Computed values

- HfSiGe₂ (P3m1): PET-OMat-S (machine-learned potential) volume 25.0 Å³ per atom
- BiPO4 (Cmcm), at 3 GPa: PBEsol volume 12.9 Å³ per atom; vs lab value: BiPO4 (P21/m) at ambient pressure: volume = 13.44 Å³/atom (diffraction)
- Zr4Al3C6 (P63/mmc), +2% uniaxial strain along [11-20]: PET-OMat-S (machine-learned potential) volume 12.6 Å³ per atom
- SnMgGe₂Sb₄ (Cm): PBE volume 27.8 Å³ per atom
- ZrHfCN (Cm), +1% biaxial strain in the (010) plane: PBE volume 12.5 Å³ per atom
- Fe (Im3̄m), ISPIN = 1: LDA volume 9.8 Å³ per atom; vs lab value: Fe (Im-3m): volume = 11.64 Å³/atom (10 K, diffraction)
- TaVN2 (P-6), +2% biaxial strain in the (0001) plane: PBE volume 11.0 Å³ per atom
- gamma-TaNO: PBEsol volume 13.4 Å³ per atom; vs lab value: volume = 13.51 Å³/atom (diffraction)